trigonal MgGeN2 (P3m1, no. 156), point defect Sb_{Ge}, ε_biaxial = -0.5%, strain plane (0001) in the ordered-cell basis, doping level 1/9; DFT (PBE) (remark: doubtful); computed widest gap near the Fermi level: 0.259 eV [experiment: MgGeN2 (Pna21): band gap 4.28 eV (film, optical transmittance)]